First-principles data

r2SCANh predicts that orthorhombic SbO2 (Pna21) has a formation enthalpy of -1.49 eV atom⁻¹. As measured, it has a formation enthalpy of -908 kJ/mol for Sb2O4, or -1.57 eV/atom (orthorhombic).

r2SCAN+D4 gives rhombohedral B4C (R-3m) a formation enthalpy of -0.05 eV atom⁻¹. In the lab, it shows a formation enthalpy of -71.1 kJ/mol (298.15 K).

optB86b-vdW predicts that hexagonal Y5Sn3 (P63/mcm) has a formation enthalpy of -0.82 eV atom⁻¹. In experiments on Y5Sn3 (P63/mcm), the formation enthalpy is -0.7545 eV/atom (calorimetry).

vdW-DF2 predicts that C15 LaRh2 (Fd-3m) has a formation enthalpy of -0.76 eV atom⁻¹.

BLYP gives tetragonal BiOBr (P4/nmm) (remark: it relaxed far from the starting structure) a formation enthalpy of -1.10 eV atom⁻¹. Experimentally, it has a formation enthalpy of -297 kJ/mol.

LAK gives monoclinic FePS3 (C2/m) a formation enthalpy of -0.43 eV atom⁻¹.

vdW-DF-cx gives tetragonal LuAg2 (I4/mmm) a formation enthalpy of -0.34 eV atom⁻¹.

BEEF-vdW, with its ensemble's spread predicts that rock-salt AgBr (Fm-3m) has a formation enthalpy of -0.39 eV atom⁻¹. In the lab, it shows a formation enthalpy of -23.78 kcal/mol, or -0.5156 eV/atom (298.15 K).